DFT results

Within GW (G₀W₀@PBE), MgO in F-43m is found to have a computed minimum direct band gap of 6.000 eV. When MgO (rock salt, Fm-3m) is measured, the band gap is 7.7 eV.
Ti2NbVO8 in Pmmm was studied in r2SCAN (remark: doubtful: it includes the strain energy of another functional's geometry), where its formation energy equals -3.00 eV atom⁻¹.
O4TiW in I-4m2 (-0.75% biaxial strain in the (001) plane) was studied in PET-MAD-S 1.6 (machine-learned potential), where its atomic volume equals 11.0 Å³ per atom.
Within r2SCAN, H2RbTl in P4/mmm is found to have an atomic volume of 20.6 Å³ per atom.
Within r2SCAN, AlS3Y in Pm-3m (at 2.5 GPa) is found to have an a of 4.565 Å, a density of 3.701 g/cm3, an average distance from each atom to its closest neighbor of 2.472 Å and a minimum nearest-neighbour distance for Al of 2.283 Å.
HfO6PbSrTi in Pm (at 6 GPa) was studied in PBEsol (remark: doubtful), where its mh* (harmonic average over directions) equals 1.579 m_0.
ZrSe2 in P-3m1 (-2% uniaxial strain along [1-100]) was studied in PBE+D3(BJ), where its strain energy equals 3.476 meV/atom and its uniaxial stress σ (positive in tension) equals -2.054 GPa.
Within Stillinger-Weber (force field), SSeZn2 in P3m1 (+2% biaxial strain in the (0001) plane) is found to have a strain energy of 6.913 meV/atom and an average in-plane stress (σxx + σyy)/2 (tensile > 0) of 2.569 GPa.
Within MACE-MPA-0 (machine-learned potential), Cu3Ge in P-6m2 is found to have a formation energy of 0.13 eV atom⁻¹.
Within PBE, CFe3Hg in Pm-3m is found to have a minimum optical phonon frequency ω_min at the Γ point (imaginary modes negative) of 120.4 cm^-1.
Within PET-OMAD-S (machine-learned potential), HgMgS2 in R3m (-3.6% biaxial strain in the (0001) plane) is found to have an atomic volume of 22.9 Å³ per atom.
Within SevenNet-0 (machine-learned potential), Ba2O6RuSn in P4/mmm (remark: not the ground state) is found to have a formation energy of -1.99 eV atom⁻¹.
BNi6Si2 in P-62m (+1% biaxial strain in the (0001) plane, other dimensions held) was studied in PBEsol, where its density of states within about 0.2 eV of the Fermi energy equals 0.474 states/eV per atom.
Al4Cr3NaO12 in R-3 was studied in r2SCAN, where its magnetic moment per atom equals 0.35 μ_B/atom.
O3Sn2Zn in C2/m (+3% biaxial strain in the (001) plane, other dimensions held) was studied in rSCAN, where its computed minimum direct band gap equals 2.038 eV.
Within r2SCAN, In4Ni5Sn in Cm is found to have a density of states within about 0.2 eV of the Fermi energy of 0.639 states/eV per atom.
Within LDA, NiBr3 in R-3 (on the lattice of CrBr3) is found to have a magnetic moment per atom of 0.25 μ_B/atom.
Within PBE, HfS6SnZr in P3m1 (at 4 GPa) is found to have a density of states within about 0.2 eV of the Fermi energy of 0.410 states/eV per atom.
NbSb2Ta5 in P-4m2 (-1% biaxial strain in the (001) plane) was studied in PBE, where its density of states within about 0.2 eV of the Fermi energy equals 0.367 states/eV per atom, its strain energy equals 4.822 meV/atom and its average in-plane stress (σxx + σyy)/2 (tensile > 0) equals -4.123 GPa.
HfO4Zr in Pmmn (+0.8% uniaxial strain along [100]) was studied in PBEsol, where its effective mass of electrons equals 0.88 m_0.
Within PBEsol, BaHf3O6 in P4/mmm is found to have an atomic volume of 13.5 Å³ per atom.
Within PBE, CoRu2W in P4/mmm is found to have an atomic volume of 13.5 Å³ per atom.
Within PBEsol, IrSbSe in Pca21 is found to have a density of 11.02 g/cm3, an average distance from each atom to its closest neighbor of 2.547 Å, an a of 6.190 Å, a cell length b of 6.185 Å, a unit-cell edge length c of 6.185 Å and an average distance from the Se site to its 4 nearest neighbors of 2.561 Å. Experimentally, IrSbSe (pyrite type, P213) has a density of 11.04 g/cm³ (298 K, ordered, X-ray density).
C15 Bi2Cs was studied in r2SCAN (remark: doubtful), where its density of states within about 0.2 eV of the Fermi energy equals 0.694 states/eV per atom.
Ga4InP5 in R3m was studied in LDA, where its atomic volume equals 20.6 Å³ per atom.
Within PBE, NZr in Fm-3m (on the lattice of NbN) is found to have a C44 of 126.5 GPa, a Voigt-Reuss-Hill Poisson ratio ν_VRH of 0.291, an isotropic aggregate VP of 9.065 km s⁻¹, a transverse elastic wave velocity in the polycrystal of 4.922 km s⁻¹ and a θD from elastic constants of 740.1 K. In experiments on unstrained NZr (B1, Fm-3m), the Debye temperature is 515 K (calorimetric, computed per mole of metal atoms only, low-temperature specific heat). In experiments on unstrained NZr (Fm-3m), the C44 is 138 GPa (295 K, neutron scattering) and the Poisson's ratio is 0.25.
B1 AsSc (+2% biaxial strain in the (001) plane, other dimensions held) was studied in LDA, where its density of states within about 0.2 eV of the Fermi energy equals 0.139 states/eV per atom, its strain energy equals 11.58 meV/atom and its average in-plane stress (σxx + σyy)/2 (tensile > 0) equals 4.688 GPa.
B1 HfN (at 20 GPa) was studied in MACE-MPA-0 (machine-learned potential), where its atomic volume equals 11.0 Å³ per atom. Experiment gives HfN (Fm-3m) at ambient pressure a volume of 11.53 Å³/atom (diffraction).
Within PBE, GaInSb2 in P3m1 (remark: without LO-TO splitting) is found to have a highest optical phonon frequency at Γ of 200 cm^-1.
CdS2SeZn2 in P3m1 (-1.2% biaxial strain in the (0001) plane) was studied in PBE+D3(BJ), where its computed Eg equals 0.88 eV.
Ca4Bi2O in I4/mmm was studied in HSE06@PBE, where its computed Eg equals 1.64 eV.
Within PBE, Al13Co2Ge in Amm2 is found to have a density of states within about 0.4 eV of the Fermi energy of 0.490 states/eV per atom.